4H-zinc sulfide (uniaxial [0001] strain of +1.6%) was studied in r2SCAN, where its lattice parameter along the a axis equals 3.793 angstrom, its cell length c equals 12.66 angstrom, its ρ_calc equals 4.102 g/cm3, its nearest-neighbor distance averaged over all atoms equals 2.337 angstrom, its shortest Zn–neighbor distance in the first coordination shell equals 2.336 angstrom and its longest Zn bond length in the first coordination shell equals 2.353 angstrom. As measured, unstrained ZnS (4H, P63mc) has a = 3.82, c = 12.48 Å. As measured, unstrained ZnS (wurtzite, P63mc) has a density of 4.03 g/cm³.
Within r2SCAN, Ca4S3Se [P4/mmm, #123] is found to have a lattice parameter along the a axis of 4.079 angstrom, a cell length c of 11.53 angstrom, a ρ_calc of 2.905 g/cm3 and a nearest-neighbor distance averaged over all atoms of 2.850 angstrom.
perovskite lanthanum lutetium oxide was studied in r2SCAN, where its lattice parameter along the a axis equals 6.009 angstrom, its unit-cell edge length b equals 8.372 angstrom, its cell length c equals 5.818 angstrom, its ρ_calc equals 8.213 g/cm3, its nearest-neighbor distance averaged over all atoms equals 2.238 angstrom and its shortest Lu–neighbor distance in the first coordination shell equals 2.198 angstrom.
Within r2SCAN, TaMoN2 [P321, #150] is found to have a lattice parameter along the a axis of 5.170 angstrom, a cell length c of 5.757 angstrom, a ρ_calc of 11.40 g/cm3 and a nearest-neighbor distance averaged over all atoms of 2.050 angstrom.
Within HSE06, NaLi2LaP2 [P-3m1, #164] is found to have a lattice parameter along the a axis of 4.309 angstrom, a cell length c of 7.090 angstrom, a ρ_calc of 3.462 g/cm3 and a nearest-neighbor distance averaged over all atoms of 2.680 angstrom.
GaAl4N2As3 [R3m, #160] (+0.75% (0001) biaxial strain) was studied in r2SCAN, where its lattice parameter along the a axis equals 3.675 angstrom, its cell length c equals 45.34 angstrom, its ρ_calc equals 4.043 g/cm3, its nearest-neighbor distance averaged over all atoms equals 2.157 angstrom, its shortest N–neighbor distance in the first coordination shell equals 1.870 angstrom and its longest N bond length in the first coordination shell equals 2.177 angstrom.
Within r2SCAN, RbSiH2 [C2, #5] (-1% (100) biaxial strain) is found to have a lattice parameter along the a axis of 11.74 angstrom, a unit-cell edge length b of 5.421 angstrom, a cell length c of 7.906 angstrom, a ρ_calc of 2.004 g/cm3, a nearest-neighbor distance averaged over all atoms of 1.867 angstrom and a shortest Si–neighbor distance in the first coordination shell of 1.536 angstrom.
NaLi5H4At2 [C222] was studied in r2SCAN, where its lattice parameter along the a axis equals 5.913 angstrom, its unit-cell edge length b equals 11.06 angstrom, its cell length c equals 5.928 angstrom, its ρ_calc equals 4.128 g/cm3 and its nearest-neighbor distance averaged over all atoms equals 2.261 angstrom.
Within r2SCAN, cesium hydrosulfide [P21/m, #11] (-0.5% (010) biaxial strain) is found to have a lattice parameter along the a axis of 4.855 angstrom, a unit-cell edge length b of 5.416 angstrom, a cell length c of 7.229 angstrom, a ρ_calc of 2.967 g/cm3, a nearest-neighbor distance averaged over all atoms of 1.972 angstrom and a shortest S–neighbor distance in the first coordination shell of 1.344 angstrom.
InGaAlN3 [P3m1, #156] (-1% (11-20) biaxial strain) was studied in r2SCAN, where its lattice parameter along the a axis equals 3.244 angstrom, its cell length c equals 8.001 angstrom, its ρ_calc equals 5.725 g/cm3, its nearest-neighbor distance averaged over all atoms equals 1.929 angstrom, its shortest In–neighbor distance in the first coordination shell equals 2.077 angstrom and its longest In bond length in the first coordination shell equals 2.170 angstrom.
In2Al3As3P2 [Imm2, #44] (under 6 GPa) was studied in r2SCAN, where its lattice parameter along the a axis equals 3.981 angstrom, its unit-cell edge length b equals 3.981 angstrom, its cell length c equals 28.18 angstrom, its ρ_calc equals 4.442 g/cm3, its nearest-neighbor distance averaged over all atoms equals 2.413 angstrom and its shortest P–neighbor distance in the first coordination shell equals 2.359 angstrom.
MgZn2SeTe2 [P3m1, #156] (uniaxial [0001] strain of +2.4%) was studied in r2SCAN, where its lattice parameter along the a axis equals 4.263 angstrom, its cell length c equals 10.82 angstrom, its ρ_calc equals 4.771 g/cm3, its nearest-neighbor distance averaged over all atoms equals 2.615 angstrom, its shortest Te–neighbor distance in the first coordination shell equals 2.638 angstrom and its longest Te bond length in the first coordination shell equals 2.729 angstrom.
titanium monoselenide [P-6m2, #187] was studied in r2SCAN, where its lattice parameter along the a axis equals 3.418 angstrom, its cell length c equals 3.380 angstrom, its ρ_calc equals 6.159 g/cm3, its nearest-neighbor distance averaged over all atoms equals 2.598 angstrom and its average nearest-neighbor distance around Se (CN = 6) equals 2.598 angstrom.
BaCaAg4S4 [C2/m, #12] was studied in HSE06, where its lattice parameter along the a axis equals 15.91 angstrom, its unit-cell edge length b equals 4.316 angstrom, its cell length c equals 7.476 angstrom, its ρ_calc equals 5.399 g/cm3, its nearest-neighbor distance averaged over all atoms equals 2.703 angstrom and its angle between the a and c axes of the conventional cell equals 118.0 deg.
Within r2SCAN, monoclinic silver carbonate (+1.5% (010) biaxial strain) is found to have a lattice parameter along the a axis of 3.228 angstrom, a unit-cell edge length b of 9.524 angstrom, a cell length c of 4.976 angstrom, a ρ_calc of 5.997 g/cm3, a nearest-neighbor distance averaged over all atoms of 1.598 angstrom and a shortest O–neighbor distance in the first coordination shell of 1.283 angstrom. Measurements on Ag2CO3 (P21/m) find a = 4.852, b = 9.549, c = 3.254 Å (295 K, synchrotron X-ray powder diffraction, on the paper's own axes). Measurements on unstrained Ag2CO3 (P21/m) find a density of 6.08 g/cm³ (298 K).
TiNb [Cmmm, #65] was studied in PBEsol, where its lattice parameter along the a axis equals 4.498 angstrom, its unit-cell edge length b equals 4.617 angstrom, its cell length c equals 3.228 angstrom, its ρ_calc equals 6.974 g/cm3 and its nearest-neighbor distance averaged over all atoms equals 2.768 angstrom.
Within r2SCAN+D3(BJ), NbBSe [R-3m, #166] is found to have a lattice parameter along the a axis of 3.238 angstrom, a cell length c of 29.66 angstrom, a ρ_calc of 6.758 g/cm3 and a nearest-neighbor distance averaged over all atoms of 2.294 angstrom.
Within r2SCAN, BaSr [Cmmm] is found to have a lattice parameter along the a axis of 5.024 angstrom, a unit-cell edge length b of 6.901 angstrom, a cell length c of 6.911 angstrom, a ρ_calc of 3.118 g/cm3 and a nearest-neighbor distance averaged over all atoms of 4.268 angstrom.
Within r2SCAN, ZrTaSi [P4/nmm] is found to have a lattice parameter along the a axis of 3.827 angstrom, a cell length c of 7.436 angstrom, a ρ_calc of 9.156 g/cm3, a nearest-neighbor distance averaged over all atoms of 2.744 angstrom and a smallest separation between any tantalum atom and another atom of 2.706 angstrom.
MgZn3S3Se [Amm2, #38] (-2% (001) biaxial strain) was studied in r2SCAN, where its lattice parameter along the a axis equals 3.827 angstrom, its unit-cell edge length b equals 7.666 angstrom, its cell length c equals 11.33 angstrom, its ρ_calc equals 3.952 g/cm3, its nearest-neighbor distance averaged over all atoms equals 2.348 angstrom and its shortest Se–neighbor distance in the first coordination shell equals 2.434 angstrom.
BaCaGa4O8 [Imm2, #44] (under 10 GPa) was studied in r2SCAN, where its lattice parameter along the a axis equals 7.956 angstrom, its unit-cell edge length b equals 8.971 angstrom, its cell length c equals 5.008 angstrom, its ρ_calc equals 5.428 g/cm3, its nearest-neighbor distance averaged over all atoms equals 1.914 angstrom and its shortest Ba–neighbor distance in the first coordination shell equals 2.678 angstrom. Measurements on BaCaGa4O8 (Imm2) find a = 8.254, b = 9.208, c = 5.161 Å (293 K, diffraction, on the paper's own axes).
Within r2SCAN, TaNb2Au6Ga3 [Cmmm] is found to have a lattice parameter along the a axis of 4.206 angstrom, a unit-cell edge length b of 12.60 angstrom, a cell length c of 7.741 angstrom, a ρ_calc of 14.23 g/cm3 and a nearest-neighbor distance averaged over all atoms of 2.839 angstrom.
Within r2SCAN+D3(BJ), chlorine azide [Cmc21, #36] (remark: doubtful) is found to have a lattice parameter along the a axis of 5.565 angstrom and a cell length c of 4.201 angstrom.
Ta4CoSi [I422, #97] was studied in r2SCAN, where its lattice parameter along the a axis equals 6.154 angstrom, its cell length c equals 4.973 angstrom, its ρ_calc equals 14.30 g/cm3, its nearest-neighbor distance averaged over all atoms equals 2.578 angstrom and its average nearest-neighbor distance around Si (CN = 10) equals 2.597 angstrom.
lead sesquioxide [P21/c, #14] (uniaxial [100] strain of +1%) was studied in r2SCAN, where its lattice parameter along the a axis equals 7.677 angstrom, its unit-cell edge length b equals 5.658 angstrom, its cell length c equals 7.862 angstrom, its ρ_calc equals 9.777 g/cm3, its nearest-neighbor distance averaged over all atoms equals 2.185 angstrom and its shortest Pb–neighbor distance in the first coordination shell equals 2.119 angstrom. As measured, unstrained Pb2O3 (monoclinic, P21/c) has a density of 10.05 g/cm³.
ZrRh [Cmcm] was studied in r2SCAN, where its lattice parameter along the a axis equals 3.218 angstrom, its unit-cell edge length b equals 10.05 angstrom, its cell length c equals 4.454 angstrom, its ρ_calc equals 8.951 g/cm3 and its nearest-neighbor distance averaged over all atoms equals 2.674 angstrom.
potassium niobate [Amm2, #38] (+1.2% (001) biaxial strain) was studied in r2SCAN, where its lattice parameter along the a axis equals 4.013 angstrom, its unit-cell edge length b equals 5.784 angstrom, its cell length c equals 5.701 angstrom, its ρ_calc equals 4.517 g/cm3, its nearest-neighbor distance averaged over all atoms equals 2.074 angstrom and its shortest K–neighbor distance in the first coordination shell equals 2.735 angstrom. Experimentally, KNbO3 (perovskite, Amm2) has a = 4.007 Å (on the paper's own axes). Experimentally, unstrained KNbO3 (rhombic, Amm2) has a density of 4.64 g/cm³.
MgZn3O4 [R-3m] was studied in r2SCAN, where its lattice parameter along the a axis equals 3.012 angstrom, its cell length c equals 29.47 angstrom, its ρ_calc equals 6.121 g/cm3, its nearest-neighbor distance averaged over all atoms equals 2.122 angstrom, its shortest Zn–neighbor distance in the first coordination shell equals 2.135 angstrom and its longest Zn bond length in the first coordination shell equals 2.144 angstrom.
Ge3Si [R3m, #160] (+1% (0001) biaxial strain) was studied in r2SCAN, where its lattice parameter along the a axis equals 4.005 angstrom, its cell length c equals 19.36 angstrom, its ρ_calc equals 4.557 g/cm3, its nearest-neighbor distance averaged over all atoms equals 2.423 angstrom, its shortest Si–neighbor distance in the first coordination shell equals 2.400 angstrom and its longest Si bond length in the first coordination shell equals 2.436 angstrom.
selenium [C2/m, #12] (under 3 GPa) was studied in rVV10, where its lattice parameter along the a axis equals 6.953 angstrom, its unit-cell edge length b equals 3.776 angstrom, its cell length c equals 4.450 angstrom, its ρ_calc equals 5.175 g/cm3, its nearest-neighbor distance averaged over all atoms equals 2.399 angstrom and its shortest Se–neighbor distance in the first coordination shell equals 2.399 angstrom. In the lab, Se (phase not stated) at ambient pressure shows a density of 4.79 g/cm³ (at STP).
AlGa2PAs2 [I-4m2] was studied in r2SCAN, where its lattice parameter along the a axis equals 3.958 angstrom, its cell length c equals 16.81 angstrom, its ρ_calc equals 4.380 g/cm3 and its nearest-neighbor distance averaged over all atoms equals 2.414 angstrom.
Within r2SCAN, CaNiRuGe2 [I-4m2, #119] is found to have a lattice parameter along the a axis of 4.033 angstrom, a cell length c of 10.53 angstrom, a ρ_calc of 6.695 g/cm3, a nearest-neighbor distance averaged over all atoms of 2.546 angstrom and an average nearest-neighbor distance around Ca (CN = 16) of 3.233 angstrom.